First-principles data

At the GGA-PBEsol level, HfWTi2O8 (Pm) (-1.5% uniaxial strain along [100]) shows a volume of 11.1 Å³/atom.
In the lab, unstrained BN (P63/mmc) shows a volume of 9.04 Å³/atom (diffraction). According to GFN1-xTB (tight binding), h-boron nitride (-2% (0001) biaxial strain) has a volume of 8.9 Å³/atom.
According to PW91, the strontium cadmium iron oxide Sr₃CdFe₂O₆ (C2/m) (-0.8% (100) biaxial strain) has a volume of 14.4 Å³/atom.
At the PET-OMat-S (machine-learned potential) level, ordered Ta₀.₅Nb₁.₅CN (I4/mmm) (-0.5% (001) biaxial strain) shows a volume of 11.1 Å³/atom.
At the SevenNet-0 (machine-learned potential) level, the lead calcium titanium oxide PbCaTi₂O₆ (P4/mmm) (under 1.5 GPa) shows a volume of 12.0 Å³/atom.
According to GGA-PBE, LiScO₂ (lithium scandium oxide) (P6₃/mmc) has a volume of 12.7 Å³/atom.
According to GGA-PBEsol, PbSnPF (Amm2) (at 4 GPa) has a volume of 20.6 Å³/atom.
In experiments on unstrained Nb6C5 (C2/m), the volume is 12.00 Å³/atom (diffraction). At the SevenNet-l3i5 (machine-learned potential) level, monoclinic Nb₆C₅ (+2.4% (001) biaxial strain) shows a volume of 12.8 Å³/atom.
At the GGA-PBE level, CdZnTe2 (P3m1) (+1% biaxial strain in the (0001) plane) shows a volume of 33.3 Å³/atom.
According to GGA-PBE, Y₂PTe₂S (P-3m1) (under 4 GPa) has a volume of 23.3 Å³/atom.
As measured, IrSe2 (Pnma) has a volume of 19.35 Å³/atom (diffraction). At the PBE+D3(BJ) level, IrSe₂ (iridium(IV) selenide) (P-3m1) shows a volume of 19.4 Å³/atom.
At the PET-OMat-S+D3(BJ) (machine-learned potential) level, double perovskite Ba₂CaTeO₆ shows a volume of 15.0 Å³/atom.
At the PET-OMat-S (machine-learned potential) level, the lead tin telluride PbSnTe₂ (Pmma) (+0.5% (001) biaxial strain) shows a volume of 34.9 Å³/atom.
According to PET-OMAD-S+D3(BJ) (machine-learned potential), ordered Sn₀.₅Ge₀.₅N (Ima2) (-1% (001) biaxial strain) has a volume of 13.3 Å³/atom.
At the SevenNet-0 (machine-learned potential) level, ordered MgHf₀.₅Ti₀.₅O₃ (I4mm) shows a volume of 13.6 Å³/atom.
In the lab, V2O3 (R-3c) shows a volume of 9.86 Å³/atom (diffraction). At the GGA-PBEsol level, corundum V2O3 (R-3c) (remark: not the ground state) shows a volume of 9.4 Å³/atom.